Computed values

compound	space group	case	theory	remark	result	lab value
MoTiTe₄	P6̄m2	neutral Mo-on-Ti antisite, under +1.5% of biaxial strain in the (0001) plane, 24-atom cell, from the pure elements	rev-vdW-DF2	-	ΔE_f 1.6 eV	-
SnMn₃	P6₃/mmc	-	PBEsol	-	electronic DOS in a window of about ±0.4 eV centered on the Fermi energy 1.091 states/eV per atom; spin polarization ratio near the Fermi energy 27.50 %; maximum local spin moment 1.657 Bohr magnetons	ordered moment = 3 μB (for Mn, by neutron diffraction)
Ti₂ZrHfGe₄Si₄	C222	-	revTPSS	-	formation energy from the elements -0.6 eV atom⁻¹	-
Zr₃GeO₈	I4̄2m	Ta incorporated on the Zr sublattice (4-fold site), 1 in 6	RPBE	doubtful: it includes the strain energy of another functional's geometry	substitution energy 3.3 eV	-
PtRuO₄	Cmmm	-	PBE	-	cell volume per atom 11 Å³ per atom	-
ZnRuFeGe	I4/mmm	-	r²SCAN	-	electronic DOS in a window of about ±0.4 eV centered on the Fermi energy 0.635 states/eV per atom; spin polarization ratio near the Fermi energy -36.96 %; maximum local spin moment 2.499 Bohr magnetons	-
Bi2Te3	R-3m	-	revPBE+D3(BJ)	-	electron effective mass m* 0.10 m_e	electron mass = 0.58 m_e (tetradymite, density-of-states)
Ti₃Sr₂BaO₉	P3̄m1	neutral vacancy on the O sublattice (site 2 of 2), 30-atom cell	PBEsol	-	mean outward displacement of first-shell atoms from the defect site 0.165 Å; maximum change in position of a host atom 0.167 Å	-
Fe₄Cr₃TiS₈	P3̄m1	-	LDA	not the ground state	net magnetization 1.2 Bohr magnetons per atom	-
Ga₃InPAs₂Sb	Pm	-	MACE-MPA-0 (machine-learned potential)	-	formation energy from the elements -0.2 eV atom⁻¹	-
Cs₄H₄SeS₃O₁₆	P1	-	PBEsol	-	calculated density 3.469 g/cm3; average distance from each atom to its closest neighbor 1.582 Å; lattice parameter a 5.844 Å; length of lattice vector b 8.224 Å; lattice parameter c 9.996 Å; mean separation ⟨d⟩ between sulfur and its 4 closest neighbors 1.496 Å	-
(001) Au₂Sc surface	I4/mmm	17.6 Å film	PBE	-	vacuum work function 4.8 eV	-
Ge₂PBr	-	2D sheet	PBE	-	lattice parameter a 3.780 Å; length of lattice vector b 4.608 Å; geometric thickness (center to center of the outermost atoms) 8.655 Å	-
(001) Cu₃Ni₂ surface	Immm	12.7 Å film	PBE	-	electronic DOS in a window of about ±0.2 eV centered on the Fermi energy 1.041 states/eV per atom; maximum local spin moment 0.346 Bohr magnetons	-
ZnSiO3	Imm2	Al substituting for Zn, 25% Al	PBE0	doubtful	cell spin magnetic moment 0.250 Bohr magnetons; maximum local spin moment 0.042 Bohr magnetons	-
W₃TaSi₈	P4/mmm	-	r²SCAN	-	lattice parameter a 4.561 Å; lattice parameter c 7.891 Å	-
(0001) rhombohedral Sb surface	R3̄m	18.4 Å film	PBE	-	vacuum work function 4.1 eV	Sb (R-3m): work function = 4.47 eV
(110) Ag surface	Fm3̄m	8.5 Å film	LDA	doubtful	electronic DOS in a window of about ±0.2 eV centered on the Fermi energy 0.322 states/eV per atom	-
antiperovskite TlTi₃N	-	neutral vacancy on the Tl sublattice, 35-atom cell	PBE	-	mean outward displacement of first-shell atoms from the defect site -0.011 Å; maximum change in position of a host atom 0.028 Å	-
(101̄0) NbSiC₂ surface	P6₃mc	11.1 Å film	PBEsol	-	average distance from each atom to its closest neighbor 1.909 Å; z_max − z_min of the slab's atomic positions 10.55 Å; shortest nearest-neighbor distance 1.782 Å	-
Be₂SeS	P4̄m2	-	PBEsol	doubtful: it includes the strain energy of another functional's geometry	excess enthalpy over a mechanical mixture of F4̄3m BeSe and F4̄3m BeS 14.62 meV atom⁻¹	-
SrLi₄	P6₃/mmc	neutral vacancy on the Li sublattice (next to 12 Li), 30-atom cell	PBE	-	electronic DOS in a window of about ±0.4 eV centered on the Fermi energy 0.641 states/eV per atom	-
Al3PAs2	Imm2	(010) surface, 18.0 Å film	PW91	-	electron affinity χ 4.5 eV	-
Zr4Te3SSe4	-	sheet	PET-MAD-S 1.6 (machine-learned potential)	-	formation energy from the elements -1.4 eV atom⁻¹	-
Ga5P2As3	Imm2	(100) surface, 3.9 Å film	HSE06@PBE	-	valence band maximum below the vacuum level 5.8 eV	-
GaSe	-	neutral vacancy on the Se sublattice in a sheet, under +2% of biaxial strain in its plane, 36-atom cell	PBEsol	-	geometric thickness (center to center of the outermost atoms) 4.977 Å; mean outward displacement of first-shell atoms from the defect site -0.261 Å; maximum change in position of a host atom 0.306 Å	-
Cr₂Rb₃Cl₉	P6₃/mmc	neutral native Cr interstitial, 28-atom cell, from the pure elements	PBEsol	-	ΔE_f 1.1 eV	-
NiAg	P4/mmm	-	rSCAN	-	net magnetization 0.2 Bohr magnetons per atom	-
Sr₃BPO₃	P6₃/mmc	-	r²SCAN	-	lattice parameter a 5.262 Å; lattice parameter c 12.74 Å	a = 5.259, c = 12.706 Å (diffraction)
MoSeTe	P63mc	As substituting for Se, 1 in 8	LDA	-	calculated energy gap between occupied and unoccupied states 0.000 eV	-
Ge₂SSe	P2₁/m	2D sheet, 2 layers	optB88-vdW	-	valence band maximum below the vacuum level 4.9 eV	Ge2SSe (alloy, Pnma): ionisation energy = 5.6 eV (XPS)
(010) Nb₂O₅ surface	Pmmn	19.3 Å film	PBE	doubtful: it includes the strain energy of another functional's geometry	surface energy per unit area 0.5 J/m^2	-